Calculated properties

According to optB88-vdW, rhombohedral ZnPbSiS₄ (R3m) (at 6 GPa) has a density of states within about 0.2 eV of the Fermi level of 0.307 states/eV per atom.
According to PW91, rhombohedral Bi₃As₅ (R3m) (at 3 GPa) has a theoretical band gap of 0.00 eV.
At the DFT (LDA) level, trigonal tellurium (P3₂21) shows a volume of 31.4 Å³/atom. When it is measured, the volume is 33.94 Å³/atom (diffraction).
At the DFT-PBEsol level, orthorhombic Co₂Fe₅ (Fmmm) shows a longest distance from Fe to its first shell of neighbours of 2.434 Å.
According to DFT-PBE, orthorhombic Ti₄Zr₅HfSi₆ (Amm2) has a theoretical band gap of 0.00 eV.
According to DFT-PBE, rhombohedral PbIn₄Si (R3m) has a theoretical band gap of 0.00 eV.
At the DFT-HSE06 level, CrTi4NbN6 (P-3m1) (+1% uniaxial strain along [0001]) shows a largest spin moment on one atom of 2.645 μB.
At the DFT-PBE level, a sheet of Sb₂SeTe₂ (+1.5% biaxial strain in its plane) shows a mean electron effective mass of 0.10 m_e.
At the DFT-PBE level, trigonal Al₃NiPt (P3m1) (-1.6% uniaxial strain along [1-100]) shows a volume of 15.0 Å³/atom.
According to DFT-PBEsol, cubic MoCaSr₂O₆ (Fm3̄m) (remark: doubtful) has a hole mass (harmonic mean over directions) of 1.602 m_e.
According to DFT-PBEsol, Ge2Si (P3m1) (+4.5% biaxial strain in the (0001) plane) has a lattice constant a of 4.138 Å, a lattice constant c of 9.523 Å, a density of 4.077 g/cm³, a mean distance to the nearest neighbour of 2.432 Å, a shortest distance from Si to its first shell of neighbours of 2.410 Å and a longest distance from Si to its first shell of neighbours of 2.497 Å.
According to DFT-PBEsol, hexagonal molybdenum monocarbide (P6₃/mmc) (remark: doubtful: it includes the strain energy of another functional's geometry) has a formation energy of -0.06 eV/atom. In experiments on MoC (phase not stated), the formation enthalpy is -2 kcal/mol (298 K).
At the DFT (LDA) level, trirutile nickel tantalate (no spin) shows a lattice constant a of 4.660 Å, a lattice constant c of 8.936 Å, a density of 8.841 g/cm³ and a mean distance to the nearest neighbour of 1.979 Å. Measurements on NiTa2O6 (tetragonal, FeTa2O6 type, P42/mnm) find a = 4.71, c = 9.12 Å.
According to PET-OMat-S (machine-learned potential), cubic BAl₃As₄ (P4̄3m) has a formation energy of -0.24 eV/atom.
At the EAM (force field) level, Mo4Ag (Fmmm) (-1.5% uniaxial strain along [010]) shows an energy relative to the unstrained cell of 2.928 meV/atom and a uniaxial stress, positive in tension of -3.873 GPa.
According to DFT-PBE, hexagonal NbTaC₂ (P6̄m2) (-1.5% biaxial strain in the (0001) plane) has a lattice constant a of 3.009 Å, a lattice constant c of 11.57 Å, a density of 10.90 g/cm³, a mean distance to the nearest neighbour of 2.259 Å, a shortest distance from Ta to its first shell of neighbours of 2.257 Å and a longest distance from Ta to its first shell of neighbours of 2.263 Å.